Q: What does PBE+D3 give for Ca4SbAs [I4mm] (remark: without LO-TO splitting)?
A: The highest Γ-point phonon frequency is 237 cm^-1.

Task: estimate the GGA-PBEsol result for wurtzite BeO (uniaxial [0001] strain of +1.6%) (remark: without LO-TO splitting).
Answer: highest Γ-point phonon frequency 865 cm^-1
As measured, unstrained BeO (bromellite, P63mc) has a highest zone-centre phonon of 1097 cm⁻¹ (Raman).

Q: What does r²SCAN give for PbCdSnH2 [P3m1] (remark: without LO-TO splitting)?
A: The highest Γ-point phonon frequency is 1553 cm^-1.

Task: estimate the GGA-PBE result for ordered Si0.5Ge0.5 [Pmm2] (remark: without LO-TO splitting).
Answer: highest Γ-point phonon frequency 458 cm^-1
When Si0.5Ge0.5 (diamond-type random alloy, Fd-3m) is measured, the highest zone-centre phonon is 490 cm⁻¹ (film, 300 K, Raman scattering).

Task: estimate the PET-OMat-S+D3(BJ) (machine-learned potential) result for AuInBr4 [C2/m] (remark: without LO-TO splitting).
Answer: highest Γ-point phonon frequency 183 cm^-1

Task: estimate the PET-OMat-S (machine-learned potential) result for Co4HfAl3 [Im-3m] (remark: without LO-TO splitting).
Answer: highest Γ-point phonon frequency 346 cm^-1

Task: estimate the MACE-MPA-0 (machine-learned potential) result for CaF2-type NiSi2 ((001) in-plane biaxial strain of +2.4%, no out-of-plane cell relaxation) (remark: without LO-TO splitting).
Answer: highest Γ-point phonon frequency 259 cm^-1

Q: What does GGA-PBEsol give for tetragonal MoGe2 (biaxial ε∥ = +0.5%, (001) plane) (remark: without LO-TO splitting)?
A: The highest Γ-point phonon frequency is 267 cm^-1.

Q: What does GGA-PBE give for C [Fd-3m] (remark: without LO-TO splitting)?
A: The highest Γ-point phonon frequency is 1291 cm^-1.
In the lab, it shows a highest zone-centre phonon of 1331 cm⁻¹ (diamond, Raman).

Task: estimate the SevenNet-l3i5 (machine-learned potential) result for ordered Sn0.25Si0.75O2 [C2] (remark: without LO-TO splitting).
Answer: highest Γ-point phonon frequency 1152 cm^-1

Task: estimate the PET-OMat-S (machine-learned potential) result for Ag3Cu2NiSb2 [Amm2] (remark: doubtful: it relaxed to a cell whose proportions differ from the given one's by over 8%; without LO-TO splitting).
Answer: highest Γ-point phonon frequency 183 cm^-1

Q: What does MACE-MPA-0 (machine-learned potential) give for MgZnSnSiO6 [R3] (remark: without LO-TO splitting)?
A: The highest Γ-point phonon frequency is 660 cm^-1.

Task: estimate the PET-OMAD-S+D3(BJ) (machine-learned potential) result for Ga2TeSe [P-3m1] (+1.2% biaxial strain in the (0001) plane) (remark: without LO-TO splitting).
Answer: highest Γ-point phonon frequency 291 cm^-1

Task: estimate the MACE-MPA-0 (machine-learned potential) result for TaHfSi2 [R-3m] (remark: without LO-TO splitting).
Answer: highest Γ-point phonon frequency 342 cm^-1

Task: estimate the GGA-PBEsol result for CoPt [P4/mmm] (on the lattice of PdPt) (remark: without LO-TO splitting).
Answer: highest Γ-point phonon frequency 136 cm^-1

Q: What does PET-OMat-S (machine-learned potential) give for Co2PtNiSi4 [Pm] (remark: without LO-TO splitting)?
A: The highest Γ-point phonon frequency is 439 cm^-1.